## cadmoselite (cadmium selenide)
PBE results
shear modulus (Hill average): 14.68 GPa
Young's modulus (Hill average): 39.70 GPa
elastic constant C11: 65.46 GPa
elastic constant C12: 37.40 GPa
elastic constant C13: 30.76 GPa
measured: shear modulus = 15.3 GPa, Young's modulus = 50 GPa, C11 = 74.9 GPa (single crystal, 300 K), C12 = 45.2 GPa (hexagonal, point group 6mm, single crystal), C13 = 39.26 GPa (wurtzite, single crystal, 298 K, adiabatic)